First-principles data

crystal	space group	theory	remark	result	measured
tetragonal WMgO$_4$	No. 141	r²SCAN	-	gap slope with pressure -13.0 meV/GPa; calculated gap slope with log volume 1.21 eV; calculated least direct gap slope with log volume 1.21 eV; hydrostatic bulk modulus 93.0 GPa	WMgO4 (wolframite, P2/c): pressure slope of the gap 13 meV/GPa (single crystal, direct gap, approximate slope, up to 10 GPa, optical absorption), bulk modulus 160 GPa (powder, high-pressure x-ray diffraction)
triclinic Er$_2$(C$_2$O$_4$)(HPO$_3$)$_2$·4H$_2$O	No. 2	r²SCAN	4f levels left out	gap slope with pressure 10.7 meV/GPa; calculated gap slope with log volume -0.49 eV; calculated least direct gap slope with log volume 0.14 eV; hydrostatic bulk modulus 45.5 GPa	-
cubic Ba$_4$LiSb$_3$O$_{12}$	No. 229	r²SCAN	-	gap slope with pressure 50.5 meV/GPa; calculated gap slope with log volume -5.99 eV; hydrostatic bulk modulus 119 GPa	-
rhombohedral OsLiO$_3$	No. 167	r²SCAN	-	gap slope with pressure -5.1 meV/GPa; calculated gap slope with log volume 0.96 eV; calculated least direct gap slope with log volume 0.49 eV; log moment slope with log volume 0.60; hydrostatic bulk modulus 187 GPa	-
BiGaGeO5	C2/c	r²SCAN	-	gap slope with pressure 19.3 meV/GPa; calculated gap slope with log volume -2.47 eV; calculated least direct gap slope with log volume -2.60 eV; hydrostatic bulk modulus 128 GPa	-
tetragonal VTaCu$_6$S$_8$	No. 115	r²SCAN	-	gap slope with pressure 16.0 meV/GPa; calculated gap slope with log volume -0.71 eV; hydrostatic bulk modulus 44.3 GPa	-
monoclinic AuBa$_2$P$_3$	No. 14	r²SCAN+rVV10	-	gap slope with pressure -33.0 meV/GPa; calculated gap slope with log volume 1.82 eV; calculated least direct gap slope with log volume 0.15 eV; hydrostatic bulk modulus 55.2 GPa	-
monoclinic FeSmGe$_2$O$_7$	No. 14	r²SCAN+U	4f levels left out; 4f moments left out	gap slope with pressure 0.6 meV/GPa; calculated gap slope with log volume -0.09 eV; calculated least direct gap slope with log volume -0.07 eV; log moment slope with log volume 0.02; hydrostatic bulk modulus 139 GPa	-
BaZnIrO5	C2/c	r²SCAN	-	gap slope with pressure -5.9 meV/GPa; calculated gap slope with log volume 0.50 eV; calculated least direct gap slope with log volume 1.15 eV; log moment slope with log volume 0.64; hydrostatic bulk modulus 84.6 GPa	-
C14H14CoN8O2	P21/c	r²SCAN+rVV10	-	gap slope with pressure -50.2 meV/GPa; calculated gap slope with log volume 0.72 eV; calculated least direct gap slope with log volume 0.72 eV; log moment slope with log volume 0.01; hydrostatic bulk modulus 14.3 GPa	-
elpasolite-type K2NaGaF6	Fm-3m	r²SCAN	-	gap slope with pressure 110 meV/GPa; calculated gap slope with log volume -5.79 eV; calculated least direct gap slope with log volume -5.79 eV; hydrostatic bulk modulus 52.6 GPa	bulk modulus 51.3 GPa
M-type TaLuO$_4$	-	r²SCAN	-	gap slope with pressure -4.0 meV/GPa; calculated gap slope with log volume 0.69 eV; calculated least direct gap slope with log volume 1.46 eV; hydrostatic bulk modulus 172 GPa	-
C12H12Br2CdN2O2	P-1	r²SCAN+rVV10	-	gap slope with pressure -178 meV/GPa; calculated gap slope with log volume 3.49 eV; calculated least direct gap slope with log volume 2.96 eV; hydrostatic bulk modulus 19.6 GPa	-
trigonal N$_2$H$_8$SnF$_6$	No. 164	r²SCAN+rVV10	-	gap slope with pressure 66.4 meV/GPa; calculated gap slope with log volume -2.27 eV; calculated least direct gap slope with log volume -2.27 eV; hydrostatic bulk modulus 34.2 GPa	-
PdVF6	P-1	r²SCAN+U	-	gap slope with pressure -9.9 meV/GPa; calculated gap slope with log volume 0.28 eV; calculated least direct gap slope with log volume -0.03 eV; log moment slope with log volume 0.00; hydrostatic bulk modulus 27.8 GPa	-
Sr2ZnAs2	Cmc21	r²SCAN+rVV10	-	gap slope with pressure 57.5 meV/GPa; calculated gap slope with log volume -2.72 eV; calculated least direct gap slope with log volume -2.72 eV; hydrostatic bulk modulus 47.3 GPa	-